Computed values

trigonal ScIn$_{2}$YN$_{4}$ [P3m1, No. 156]
functional: HSE
calculated energy band gap: 1.80 eV

rhombohedral Al$_{4}$C$_{2}$Ge [R3m, No. 160], at a pressure of 2 GPa
functional: revTPSS
calculated energy band gap: 0.00 eV

S [C2/m]
functional: DFT-LDA
calculated energy band gap: 0.00 eV
experiment: S (Fddd): band gap = 2.65 eV (298 K)

orthorhombic Ru$_{5}$Si$_{3}$ [Pbam, No. 55], (001)-plane biaxial strain: +1.6%
functional: GGA-PBEsol
calculated energy band gap: 0.00 eV

orthorhombic BaAg$_{2}$TiSe$_{4}$ [I222, No. 23], (001)-plane biaxial strain: +2%
functional: GGA-PBE
remark: doubtful: the gap is so narrow that the bands may be crossed or inverted
calculated energy band gap: 0.11 eV

trigonal Cd$_{2}$SnSe$_{3}$ [P$\bar{3}$m1, No. 164], constrained to the Pb$_{2}$SnSe$_{3}$ lattice
functional: r²SCAN
calculated energy band gap: 0.19 eV

rhombohedral GeSb$_{2}$S$_{4}$ [R3m, No. 160]
functional: r2SCAN+rVV10
calculated energy band gap: 0.24 eV

monoclinic SnSi$_{3}$Ge$_{4}$ [Cm, No. 8], Cm-type order, 46% pairs of dissimilar atoms
functional: r²SCAN
calculated energy band gap: 0.32 eV

monoclinic Hf$_{2}$Zr$_{3}$Ti$_{3}$N$_{8}$ [P2/m, No. 10], (001)-plane biaxial strain: -4.5%
functional: PW91
calculated energy band gap: 0.00 eV

monoclinic SnSi$_{7}$C$_{8}$ [Pm, No. 6], (001)-plane biaxial strain: -1.5%
functional: HSE06@PBE
calculated energy band gap: 2.25 eV

trigonal Al$_{3}$B$_{5}$P$_{8}$ [P3m1, No. 156]
functional: r²SCAN
calculated energy band gap: 0.00 eV

tetragonal ZrO$_{2}$, (001)-plane biaxial strain: -1.2%
functional: GW (G0W0@PBE)
calculated energy band gap: 5.66 eV
experiment: unstrained ZrO2 (tetragonal, P42/nmc): band gap = 5.8 eV

BiRu2AsO6 [R3], +1% biaxial strain in the (0001) plane
functional: GGA-PBE
calculated energy band gap: 0.00 eV

tetragonal O$_6$Pb$_2$RuSn [P4/mmm]
functional: HSE
calculated energy band gap: 0.00 eV

rhombohedral Ag$_{2}$Ni$_{3}$P [R$\bar{3}$m, No. 166], constrained to the Mg$_{2}$Ni$_{3}$P lattice
functional: GGA-PBE
calculated energy band gap: 0.00 eV

tetragonal GeHgSTe [P4/mmm, No. 123]
functional: r2SCAN+SOC
calculated energy band gap: 0.00 eV

orthorhombic Cd$_{4}$Se$_{2}$STe [Pmm2, No. 25], -1.5% uniaxial strain parallel to [100]
functional: HSE06@PBE
calculated energy band gap: 1.01 eV

trigonal LaYIn$_{2}$O$_{6}$ [P3m1, No. 156], at a pressure of 9 GPa
functional: HSE06@PBE
calculated energy band gap: 3.01 eV

trigonal LaY$_{2}$LuO$_{6}$ [P3m1, No. 156], +1.5% uniaxial strain parallel to [0001]
functional: LAK
calculated energy band gap: 4.53 eV

tetragonal BaSiO$_{2}$S [P4/mmm, No. 123], at a pressure of 10 GPa
functional: DFT-LDA
calculated energy band gap: 0.00 eV

tetragonal Sr$_{2}$GaNbO$_{6}$ [P4/mmm, No. 123]
functional: HSE06@PBE
calculated energy band gap: 2.83 eV
experiment: Sr2GaNbO6 (I4/m): band gap = 3.8 eV (powder, diffuse reflectance)

8H-ZnS [P63mc], -1% biaxial strain in the (10-10) plane
functional: DFT-LDA
calculated energy band gap: 1.84 eV
experiment: unstrained ZnS (8H, P63mc): band gap = 3.83 eV

monoclinic PbGeSi$_{2}$O$_{8}$ [C2, No. 5]
functional: LAK
calculated energy band gap: 2.47 eV

HfWS$_{2}$Se$_{2}$, ultrathin sheet, constrained to the HfZrS$_{2}$Se$_{2}$ lattice
functional: WC
calculated energy band gap: 0.00 eV